Computed values

Q: What does DFT-PBEsol give for cubic Mo3Ir [Pm-3n, cubic] (remark: without LO-TO splitting)?
A: The top zone-centre optical mode is 286 cm⁻¹.

Q: What does DFT (r2SCAN) give for trigonal InB2N2P [P3m1, trigonal]?
A: The crystallographic density D_x is 4.864 g/cm3, the mean nearest-neighbour (NN) spacing is 1.669 Å, the lattice constant a is 3.143 Å, the c lattice constant is 7.801 Å and the average of the 3 shortest interatomic distances from the In site is 2.082 Å.

Q: What does DFT (r2SCAN) give for hexagonal Ti2AlN [P6_3/mmc, hexagonal] (external pressure of 15 GPa)?
A: The intrinsic resistivity at 300 K is 14 μΩ·cm.
As measured, Ti2AlN (P63/mmc) at ambient pressure has a resistivity of 39 μΩ cm (295 K).

Task: estimate the DFT-PBEsol result for rock-salt ZnO.
Answer: incompressibility 189 GPa
As measured, it has a bulk modulus of 202.5 GPa (powder, 300 K, high-pressure X-ray diffraction).